Calculated properties

InGaSe2, sheet, on the lattice of InGaS2 by LAK (remark: doubtful) => VBM depth below vacuum 5.61 eV
zinc-blende GaN (space group F-43m) by GGA-PBE => volume 11.8 A^3/atom; vs lab value: GaN (P63mc): volume 11.52 Å³/atom (diffraction)
Mg4MnRh (space group P6222) by GGA-PBE => largest on-site spin moment 3.650 μ_B
Cu2PtWO6 (space group #148), on the lattice of Cu2NiWO6 by GGA-PBEsol (remark: doubtful: the gap is so narrow that the bands may be crossed or inverted) => calculated bandgap energy 0.09 eV
Y4Bi2NbSbO14 (space group #12) by PBE0 => calculated bandgap energy 3.87 eV
CuSe (space group #194), started as NiAs type by PW91 (remark: doubtful: it includes the strain energy of another functional's geometry) => ΔE relative to P63/mmc 73.60 meV per atom
ordered Ta0.5Nb0.5P (space group #44), -2.4% biaxial strain in the (010) plane by SevenNet-0 (machine-learned potential) (remark: without LO-TO splitting) => highest-frequency Γ mode without LO–TO splitting 333 cm-1
LaBi2FeO6 (space group #146) by r²SCAN => largest on-site spin moment 4.084 μ_B
KNa2AgO2 (space group I4mm) by PBEsol+D4 => direction-averaged hole mass mh (harmonic mean) 1.996 mₑ, shear modulus (VRH average) 6.96 GPa, modulus of elasticity (Hill average) 19.77 GPa, elastic tensor component C11 72.75 GPa, elastic tensor component C12 13.54 GPa
Y2Al3BN6 (space group P3m1) by HSE => calculated bandgap energy 2.21 eV
MgO by MS2 => calculated bandgap energy 5.19 eV; vs lab value: band gap 8.0 eV (rock-salt, approximate value)
Ge2BiSb3S8 (space group #8) by rev-vdW-DF2 => electronic density of states near the Fermi level (within about 0.4 eV) 0.268 states/eV per atom